Calculated properties

Compound & Symmetry & Case & Functional & Remark & Result & experiment \\
\hline
ordered TiS$_{0.5}$Se$_{1.5}$ & Pm, monoclinic & under uniaxial strain of +1.5% in the [100] direction & rVV10 & without LO-TO splitting & ω$_{max}$(Γ) 327 cm⁻¹ & - \\
BiCdCs & P4/nmm, tetragonal & - & PET-MAD-S 1.6 (machine-learned potential) & - & elastic stiffness coefficient c$_{44}$ 6.76 GPa; Hill-averaged Poisson ratio 0.254; isotropic aggregate V$_P$ 2.089 km/s; shear sound speed (polycrystalline) 1.200 km/s; Debye temperature from elastic wave velocities 117.0 K & - \\
nickel diphosphide & Pnnm, orthorhombic & - & GGA-PBEsol & - & average volume per atom 13 Å3/atom & NiP2 (C2/c): volume 14.59 Å³/atom (diffraction) \\
wurtzite magnesium selenide & - & (0001) in-plane biaxial strain of +1% & evGW0@PBEsol & - & calculated min. direct gap 4.229 eV & unstrained MgSe (zinc blende, F-43m): band gap 4.05 eV (300 K) \\
InN & F-43m & +2% uniaxial strain along [110] & r²SCAN & - & average volume per atom 16 Å3/atom & unstrained InN (P63mc): volume 15.39 Å³/atom (diffraction) \\
Mn3ZnS2Te2 & Pm & - & GGA-PBEsol & - & hole effective mass (harmonic mean over directions) 0.449 m_e; polycrystalline shear modulus in the Voigt-Reuss-Hill approximation 14.72 GPa; VRH-averaged elastic modulus E 38.66 GPa; largest single-site spin moment (m$_{max}$) 4.009 Bohr magnetons; Hill-averaged Poisson ratio 0.313; isotropic aggregate V$_P$ 3.292 km/s & - \\
CsRbTe & F-43m, cubic & - & GGA-PBEsol & - & polycrystalline shear modulus in the Voigt-Reuss-Hill approximation 4.67 GPa; VRH-averaged elastic modulus E 12.38 GPa; elastic stiffness coefficient c$_{11}$ 19.33 GPa; elastic stiffness coefficient c$_{12}$ 8.24 GPa; elastic stiffness coefficient c$_{44}$ 4.16 GPa & - \\
ordered InTe$_{0.5}$S$_{0.5}$ & Pmn2$_1$, orthorhombic & - & GGA-PBEsol & - & electron effective mass m* 0.18 m_e & - \\